Computed values

SbTe (P-3m1); PBE+D3(BJ); compression modulus: 44 GPa
In2Te5 (I4/m); PET-OMAD-S (machine-learned potential); compression modulus: 23 GPa
scandium nitride (Fm-3m), fixed TiN cell; SevenNet-l3i5 (machine-learned potential); compression modulus: 423 GPa; vs observed: ScN (Fm-3m): bulk modulus = 221 GPa (powder, synchrotron XRD in a diamond anvil cell to 53.9 GPa)
Sn2PdAg5 (Pmm2); PET-OMat-S (machine-learned potential); compression modulus: 80 GPa
SnAl2ZnN4 (Pm); PET-OMat-S (machine-learned potential); compression modulus: 156 GPa
Ni9Fe2Mn (P-3m1); SevenNet-0 (machine-learned potential); compression modulus: 180 GPa
cassiterite (tin dioxide); AM05; compression modulus: 175 GPa; vs observed: bulk modulus = 218 GPa (rutile, K' fixed at 7)
SiO2 (R32); DFT-PBE; compression modulus: 65 GPa; vs observed: SiO2 (amorphous, fused silica): bulk modulus = 37 GPa (298 K, adiabatic)
SnAl2O5 (Pnma); MACE-MPA-0+D3(BJ) (machine-learned potential); compression modulus: 123 GPa
Cd3HgS2Se2 (P3m1); DFT-PBEsol; compression modulus: 56 GPa
Ga3PAs2 (Imm2); GFN1-xTB (tight binding); compression modulus: 61 GPa
NaAs (P212121); PET-OMat-S (machine-learned potential); compression modulus: 22 GPa
Sc4AlN5 (R-3m); MACE-MPA-0+D3(BJ) (machine-learned potential); compression modulus: 224 GPa
Ca2Si (Fm-3m); SevenNet-l3i5 (machine-learned potential); compression modulus: 35 GPa
magnesium oxide; DFT-r2SCAN; compression modulus: 174 GPa; vs observed: bulk modulus = 160 GPa (cubic)
W (Im-3m); DFT-PBEsol; compression modulus: 337 GPa; vs observed: bulk modulus = 307 GPa
MoO3 (Pm-3m), on the lattice of OsO3; DFT-PBE (remark: doubtful); compression modulus: 244 GPa
TaMo3C4 (Pm-3m), on the lattice of TaV3C4; MACE-MPA-0 (machine-learned potential); compression modulus: 506 GPa
Ti3PdGe2Si2 (Pm); SevenNet-0 (machine-learned potential) (remark: doubtful: it relaxed to a cell whose proportions differ from the given one's by over 8%); compression modulus: 126 GPa
VNBr (Cmmm); PET-OMat-S (machine-learned potential); compression modulus: 108 GPa
YSc7N8 (P4/mmm); PET-OMat-S (machine-learned potential); compression modulus: 186 GPa
AgCaAs (P6_3/mmc), fixed CaAuAs cell; DFT-PBEsol; compression modulus: 62 GPa
calcite-type InBO3 (R-3c); DFT (LDA); compression modulus: 178 GPa; vs observed: bulk modulus = 158 GPa (synchrotron powder XRD in a diamond anvil cell at room temperature)
LiCsI2 (P-3m1); DFT-PBEsol; compression modulus: 15 GPa